First-principles data

Q: What does r2SCAN+D3(BJ) give for neutral antisite Se on the S sublattice (site 2 of 2) in Hf3 S2 Se6 Zr1 (P3m1) (36-atom cell)?
A: The theoretical widest gap near the Fermi level is 0.623 eV and the theoretical gap between filled and empty levels is 0.623 eV.

Task: estimate the DSH result for Re replacing Ta in α-SrTa2O6 (1 in 8) (remark: doubtful).
Answer: theoretical widest gap near the Fermi level 2.718 eV
As measured, undoped SrTa2O6 (orthorhombic, Pnma) has a band gap of 4.4 eV.

Task: estimate the HISS result for Cd6 S1 Te5 (P3m1).
Answer: theoretical widest gap near the Fermi level 1.515 eV and theoretical gap between filled and empty levels 1.515 eV

Q: What does r2SCAN give for S replacing Se in antifluorite Na2Se (1 in 8)?
A: The theoretical widest gap near the Fermi level is 2.722 eV and the theoretical gap between filled and empty levels is 2.722 eV.

Q: What does r2SCAN give for vanadium replacing Si in chalcopyrite ZnSiAs2 (1 in 8)?
A: The theoretical widest gap near the Fermi level is 0.285 eV and the theoretical gap between filled and empty levels is 0.218 eV.
In the lab, undoped ZnSiAs2 (I-42d) shows a band gap of 1.74 eV (experimental pseudodirect gap quoted from Landolt-Börnstein).

Task: estimate the GAM result for a neutral Rb vacancy defect in Al1 H1 Rb1 Sb1 (R3m) (32-atom cell).
Answer: theoretical widest gap near the Fermi level 1.642 eV and theoretical gap between filled and empty levels 0.000 eV

Q: What does GW (G0W0 from r2SCAN) give for S replacing N (site 1 of 3) in Cr1 Mg2 N4 Sr1 (Pmn21) (1 in 16) (remark: doubtful)?
A: The theoretical widest gap near the Fermi level is 1.498 eV.

Task: estimate the HSE06 result for K3CaHP2O8 (C2/m).
Answer: theoretical widest gap near the Fermi level 6.794 eV and theoretical gap between filled and empty levels 6.794 eV

Q: What does LDA give for In replacing Zn (site 3 of 3) in S2 Se1 Zn3 (Cmc21) (16.7% In)?
A: The theoretical widest gap near the Fermi level is 0.802 eV and the theoretical gap between filled and empty levels is 0.000 eV.

Q: What does r2SCANh give for NaMnSi2O6 (C2/c)?
A: The theoretical widest gap near the Fermi level is 2.297 eV, the theoretical gap between filled and empty levels is 2.297 eV and the largest spin moment on one atom is 3.479 μB.

Q: What does DD-r2SCANH give for a neutral H interstitial defect in Cd1 Cs1 N3 O6 (R3) (33-atom cell)?
A: The theoretical widest gap near the Fermi level is 5.043 eV, the theoretical gap between filled and empty levels is 5.043 eV, the net spin moment of the cell is 1 μB and the largest spin moment on one atom is 0.528 μB.

Task: estimate the LDA result for Ru replacing Ge in kesterite Cu2ZnGeS4 (I-4) (1 in 4).
Answer: theoretical widest gap near the Fermi level 0.353 eV and theoretical gap between filled and empty levels 0.353 eV
In the lab, undoped Cu2ZnGeS4 (I-4) shows a band gap of 2.25 eV (single crystal, spectroscopic ellipsometry at room temperature).

Task: estimate the HSE06 result for Rh replacing Cu in 2H β-CuCNS (25% Rh).
Answer: theoretical widest gap near the Fermi level 0.923 eV and theoretical gap between filled and empty levels 0.000 eV
As measured, undoped CuCNS (P63mc) has a band gap of 3.6 eV.

Q: What does r2SCAN0 give for stannite Cu2ZnGeSe4 (I-42m) (remark: doubtful)?
A: The theoretical widest gap near the Fermi level is 1.661 eV.
In the lab, Cu2ZnGeSe4 (tetragonal) shows a band gap of 1.63 eV.

Q: What does HSE06 give for Na2BeGeSe4 (I-4)?
A: The theoretical widest gap near the Fermi level is 2.983 eV and the theoretical gap between filled and empty levels is 2.983 eV.

Q: What does HSE12s give for a neutral Cl vacancy defect (4-fold site) in Be1 Cl3 Rb1 (C2/m) (30-atom cell)?
A: The theoretical widest gap near the Fermi level is 4.587 eV, the theoretical gap between filled and empty levels is 1.688 eV, the net spin moment of the cell is 1 μB and the largest spin moment on one atom is 0.181 μB.

Task: estimate the HSE06 result for Ca replacing Bi in Bi2 Ge1 Te4 (R-3m) (12.5% Ca).
Answer: theoretical widest gap near the Fermi level 1.106 eV and theoretical gap between filled and empty levels 0.000 eV
In experiments on undoped Bi2 Ge1 Te4 (R-3m), the band gap is 0.18 eV.

Q: What does HSEsol give for Ge substituting for Al in InAlS2 (Ima2) (1 in 8) (remark: doubtful)?
A: The theoretical widest gap near the Fermi level is 0.520 eV.

Task: estimate the r2SCAN result for a neutral Si vacancy (site 1 of 9) in Si (P21/m) (36-atom cell) (remark: doubtful: the cell, or its vacuum, may be too small for this result).
Answer: theoretical widest gap near the Fermi level 0.904 eV and theoretical gap between filled and empty levels 0.904 eV
Measurements on undoped Si (phase not stated) find a band gap of 1.12 eV (298 K, indirect, bulk).

Task: estimate the PBEsol result for neutral antisite Zn on the Al sublattice (site 2 of 2) in Al4 Ge1 N6 Zn1 (Cm) (36-atom cell) (remark: doubtful: the moment doesn't fit the electron count, so bands are partly filled on this k-mesh).
Answer: theoretical widest gap near the Fermi level 2.397 eV and theoretical gap between filled and empty levels 0.000 eV

Task: estimate the r2SCAN+rVV10 result for a neutral F interstitial in Y4Se5Te (C2/m) (30-atom cell).
Answer: theoretical widest gap near the Fermi level 0.825 eV and theoretical gap between filled and empty levels 0.000 eV

Task: estimate the r2SCAN+rVV10 result for a neutral native F interstitial in Cr1 F5 Rb2 (P4/mmm) (32-atom cell).
Answer: theoretical widest gap near the Fermi level 2.536 eV and theoretical gap between filled and empty levels 0.000 eV

Task: estimate the PBE0 result for Te replacing Se in Cd2 Pb2 S3 Se1 (R-3m) (1 in 4).
Answer: theoretical widest gap near the Fermi level 1.697 eV and theoretical gap between filled and empty levels 1.697 eV

Q: What does PBEsol give for In replacing Al in Al1 Ga1 Mg3 N4 (Cc) (1 in 4)?
A: The theoretical widest gap near the Fermi level is 1.659 eV and the theoretical gap between filled and empty levels is 1.659 eV.